First-principles data

[SevenNet-0 (machine-learned potential)] InS [I4/mcm]: atomic volume = 26 A^3/atom [experiment: InS (Pnnm): volume 23.29 Å³/atom (diffraction)]
[PBEsol] Nb2O6Ti [P-3m1]: atomic volume = 10 A^3/atom
[r2SCAN] CaGa2PbO6 [R-3], at 3 GPa: atomic volume = 13 A^3/atom
[PET-OMat-S (machine-learned potential)] Cr2SbTe [P-6m2]: atomic volume = 22 A^3/atom
[MACE-MPA-0 (machine-learned potential)] SrPbO2 [Pma2]: atomic volume = 19 A^3/atom
[PBE] HfO4Zr [R-3m]: atomic volume = 11 A^3/atom
[PET-OMat-S (machine-learned potential)] monoclinic HNaO, under uniaxial strain of -2% in the [100] direction: atomic volume = 11 A^3/atom [experiment: unstrained HNaO (P21/m): volume 10.98 Å³/atom (diffraction)]
[PBE] MgSeSnTe [P4/mmm], under uniaxial strain of -0.75% in the [110] direction: atomic volume = 27 A^3/atom